Benchmark for Ta3S2 (Aem2)

Volume. Experiment gives 18.05 Å³/atom (diffraction). Calculations give 18.33 Å³/atom with r²SCAN, 18.38 Å³/atom with MACE-MPA-0 (machine-learned potential), 18.48 Å³/atom with GGA-PBE, 18.47 Å³/atom with r²SCAN-L, 18.45 Å³/atom with CHGNet 0.3.0 (machine-learned potential) and 18.12 Å³/atom with r²SCAN+rVV10.